lithium indium oxide in P4/nmm, +1.5% biaxial strain parallel to (001) by PBE+D3(BJ) -> cell parameter a 3.374 angstrom, c-axis lattice parameter 8.285 angstrom, mass per unit volume 5.415 g/cc, average distance from each atom to its closest neighbor 1.986 angstrom, shortest bond length from In to its first coordination sphere 1.973 angstrom, longest In bond length in the first coordination shell 2.415 angstrom
lead indium tantalate in P4/mmm by PBEsol (remark: doubtful: it includes the strain energy of another functional's geometry) -> E<sub>f</sub> -1.8 eV atom⁻¹
NaLiTe in P4/nmm by PBE -> low-frequency dielectric constant 11
triiron boride in Cmcm, using the Re<sub>3</sub>B cell parameters by PBE -> magnetic moment per atom 1.9 Bohr magnetons per atom
hexagonal CdH<sub>2</sub>O<sub>2</sub> by rev-vdW-DF2 -> calculated VBM–CBM gap 1.6 eV [observed: CdH2O2 (P-3m1): band gap = 4.45 eV (nanostructure, 40 nm, optical absorption)]
MoS2, sheet by GFN1-xTB (tight binding) (remark: without LO-TO splitting) -> ω<sub>max</sub>(Γ) 410 cm^-1
MgNb<sub>2</sub>S<sub>6</sub> in P4<sub>2</sub>/mnm by SevenNet-0 (machine-learned potential) -> V/N 22 Å3/atom
SnZnSeTe in P3m1 by PBEsol -> E<sub>f</sub> -0.3 eV atom⁻¹
Fe<sub>5</sub>Co<sub>3</sub>PtNi in Amm2, +2% equibiaxial strain in (001), other strain components zero by PBE -> magnetic moment per atom 1.9 Bohr magnetons per atom
fluorite-type PtSn2 in Fm-3m by PBE -> cell parameter a 6.543 angstrom, mass per unit volume 10.26 g/cc, average distance from each atom to its closest neighbor 2.833 angstrom [observed: a = 6.425 Å (fluorite type)]
ruthenium, -1.2% biaxial strain parallel to (11-20) by r2SCAN -> minimum optical phonon frequency ω<sub>min</sub> at the Γ point (imaginary modes negative) 208.4 cm^-1
ScIn3N4 in Cm by PBE -> V/N 16 Å3/atom
GeSnO<sub>3</sub> in Amm2 by PBE (remark: without LO-TO splitting) -> ω<sub>max</sub>(Γ) 658 cm^-1
InGa2AlSb4 in R3m by LDA -> minimum optical phonon frequency ω<sub>min</sub> at the Γ point (imaginary modes negative) 31.54 cm^-1
rubidium fluoride in F-43m by PBE -> E<sub>f</sub> -2.6 eV atom⁻¹ [observed: RbF (Fm-3m): formation enthalpy = -557.7 kJ/mol (298 K)]
Fe<sub>4</sub>CoPt<sub>5</sub> in P4/mmm by PET-OMat-S (machine-learned potential) -> minimum optical phonon frequency ω<sub>min</sub> at the Γ point (imaginary modes negative) 55.31 cm^-1
zinc germanium nitride in R3m by vdW-DF-cx -> bulk modulus K 157 GPa
Cu<sub>2</sub>AlBC<sub>2</sub> in P-6m2 by MACE-MPA-0 (machine-learned potential) -> E<sub>f</sub> 0.8 eV atom⁻¹
Yb<sub>2</sub>RbTlS<sub>2</sub>Se<sub>2</sub> in R3m, -2.4% biaxial strain parallel to (0001) by PBEsol -> V/N 26 Å3/atom
Ba<sub>4</sub>CaSn<sub>5</sub>O<sub>15</sub> in P4/mmm by MACE-MPA-0 (machine-learned potential) -> minimum optical phonon frequency ω<sub>min</sub> at the Γ point (imaginary modes negative) -127.0 cm^-1
fluorite hafnium dihydride in Fm-3m by r2SCAN -> average Fermi velocity 2.939 10⁵ m/s
Co<sub>5</sub>Ge<sub>2</sub>Si<sub>3</sub> in C2/m by r2SCAN -> magnetic moment per atom 0.3 Bohr magnetons per atom
carbon, sheet, uniaxially strained by +3% along a shortest lattice vector by PBE -> electron affinity χ 4.5 eV
FePtPdNi in Pmmm by PET-OMat-S (machine-learned potential) -> V/N 14 Å3/atom